Computed values

| compound | space group | case | theory | result | expt. |
|---|---|---|---|---|---|
| NiAs-type TiSe | - | +1% biaxial strain in the (11-20) plane | GGA-PBEsol | atomic volume 17 A^3/atom | unstrained TiSe (P63/mmc): volume = 17.06 Å³/atom (diffraction) |
| Al6CuSi2 | P-62m | - | rVV10 | DOS within ~0.2 eV of E_F 0.362 states/eV per atom | - |
| AgCu2AsTe4 | I-42m | - | GGA-PBEsol | DOS within ~0.2 eV of E_F 0.310 states/eV per atom | - |
| AlGaCaSe2S2 | P21 | - | TASK | theoretical energy gap 2.5 eV | - |